According to HISS, the (100) surface of LaZn4 (Cmcm) (12.5 Å film) has a work function of 3.7 eV.
At the r2SCAN level, cubic Ba2O6RuSc (Fm-3m) (remark: not the ground state) shows a largest spin moment on one atom of 1.742 μB. When it is measured, the ordered moment is 2.04 μB (for Ru, 3 K, neutron powder diffraction).
At the r2SCAN+SOC level, a neutral missing Zn atom in tetragonal GaPd2SrZn (I-4m2) (25 atoms/cell) shows a density of states within about 0.4 eV of the Fermi level of 0.422 states/eV per atom.
According to MS-B86bl, Cd substituting for Ag in SrMg4AgZn2 (R-3m) (1 in 4) has a density of states within about 0.4 eV of the Fermi level of 0.408 states/eV per atom.